Within DFT (PBE), α-GeTe (at p = 2 GPa) is found to have an average volume per atom of 26.5 Å³ per atom. As measured, GeTe (Fm-3m) at ambient pressure has a volume of 27.27 Å³/atom (diffraction). HgZn2S2Se [Imm2] was studied in SevenNet-0+D3(BJ) (machine-learned potential), where its average volume per atom equals 22.5 Å³ per atom. TiNb$_2$Sr$_3$O$_9$ [#164] was studied in SevenNet-l3i5 (machine-learned potential), where its average volume per atom equals 13.2 Å³ per atom. Sn$_3$Ag [#65] was studied in SevenNet-l3i5 (machine-learned potential), where its average volume per atom equals 25.8 Å³ per atom.